| crystal | space group | system | experiment | functional | remark | theoretical bandgap [eV] |
|---|---|---|---|---|---|---|
| TiWO5 | Pm | - | - | PBEsol | - | 1.36 |
| In5GaN6 | Cm | +0.8% [001] uniaxial strain | - | PBEsol | doubtful: so small a gap may close between the k-points | 0.09 |
| NbReCo2P2 | Pmn2_1 | - | - | PBE | - | 0.00 |
| BeO | P42/mnm | +1% biaxial strain in the (001) plane | unstrained BeO (wurtzite, P63mc): band gap = 10.5 eV (approximate value) | HSE06@PBE | - | 8.92 |
| B2 NiMn | Pm-3m | ε_biax = -2% in the (001) plane | unstrained NiMn (L1_0, P4/mmm): band gap = 0 eV (a metal, no gap) | LDA | - | 0.00 |
| Pb3ZrO5 | I4/mcm | - | - | PBEsol | - | 1.50 |
| Ba8NBi4F | C2/m | +1% [001] uniaxial strain | - | HSE06@PBE | doubtful: the step to a band edge, which was taken from another method's bands, may not hold here | 1.07 |
| LaLuO3 | P3m1 | - | LaLuO3 (Pnma): optical gap = 5.6 eV (at an unstated temperature, on a single crystal) | HSE06@PBE | doubtful: the k-points may have missed a band edge, or a crossing of bands | 6.04 |
| In3Ga3S2Se4 | Cm | -1% [100] uniaxial strain | - | HSE06@PBE | - | 1.37 |
| CoNi3Ge2Si2 | Pm | ε_biax = +0.8% in the (010) plane | - | LDA | - | 0.00 |
| 8H-SiC | - | ε_biax = +1% in the (0001) plane | unstrained SiC (8H, P63mc): band gap = 2.86 eV (indirect, exciton gap) | GFN1-xTB (tight binding) | - | 2.15 |
| ordered Ga0.5Al0.5As | Cm | - | - | PBEsol | - | 0.93 |
| Mg2SnSiN4 | C2 | at p = 4 GPa | - | PBE | - | 2.22 |
| ordered Hf0.25Zr0.75N | P-3m1 | P-3m1 chemical order, 25% hetero-pairs | - | RPBE | - | 0.00 |
| ordered W0.5Mo0.5Te2 | P-6m2 | - | - | PBE0 | - | 1.88 |
| SrMgS2 | R-3m | - | - | PW91 | - | 2.68 |